Calculated properties

| Formula | Space group | System | Functional | Calculated electronic band gap [eV] | experiment |
|---|---|---|---|---|---|
| Sc2AlN3 | P-3m1 | -1.5% biaxial strain in the (0001) plane | PBEsol | 0.31 | - |
| Cu₂CdSnSe₂Te₂ | Fmm2 | - | PBEsol | 0.00 | - |
| Ir₃PtAl₄ | Pmmm | - | HSE12s | 0.00 | - |
| Cd₂HgSe₂S | Cm | - | r²SCAN | 0.53 | - |
| TaMnCoAl | F4̄3m | at 1.5 GPa | GW (G0W0@HSE06) | 0.78 | - |
| Cd₂GeSiBi₄ | I4̄ | at 3 GPa | LDA | 0.00 | - |
| H₄PF | P4̄3m | - | GW (G0W0@PBEsol) | 7.35 | - |
| Ba₂BiNbO₆ | C2/m | -0.8% uniaxial strain along [001] | revM06 | 4.98 | Ba2BiNbO6 (double perovskite, R-3): band gap 2.8 eV (film, 300 K, UV-vis-NIR absorption) |
| SnZn₄Se₅ | I4̄m2 | - | r²SCAN | 0.98 | - |
| NbS₂IBr | P1̄ | - | DD-PBE0 | 2.49 | - |
| MgAu5 | P-62m | - | r²SCAN | 0.00 | - |
| K | Im3̄m | +2% biaxial strain in the (001) plane | r2SCAN+rVV10 | 0.00 | unstrained K (bcc, Im-3m): band gap 0 eV (a metal, no gap) |
| CdPtAgAu₅ | Immm | - | TM | 0.00 | - |
| AsSeBr | P6₃mc | - | HSE06+D3(BJ) | 1.55 | - |
| 1T-TiS₂ | - | +1.2% shear strain between [1-100] and [11-20] | HSE06+D3(BJ) | 0.32 | unstrained TiS2 (CdI2 type, P-3m1): band gap 0.3 eV (single crystal) |
| PbSnSeS | C2/m | - | PBE0-1/3 | 1.03 | - |
| Li₃PO₄ | P4̄3m | - | HSE06 | 6.96 | Li3PO4 (Pnma): optical gap 8.16 eV (single crystal, 293 K, optical absorption edge at K = 100 cm-1) |
| Ca₆Mg₃AgAu₂ | Cmmm | - | r²SCAN | 0.00 | - |
| AlB₃N₄ | Pm | -1.5% uniaxial strain along [001] | DD-PBE0 | 4.47 | - |
| LuAg₂Al | Fm3̄m | - | optB88-vdW | 0.00 | - |
| Ga₃AlBP₅ | R3m | - | r2SCANh | 1.58 | - |
| CaWO4 | I41/a | +1.5% biaxial strain in the (001) plane | LDA | 3.91 | - |
| Hg₂SiSe₂S₂ | P1 | - | HSE06 | 1.88 | - |
| Nb₂GaC | R3m | - | HISS | 0.00 | - |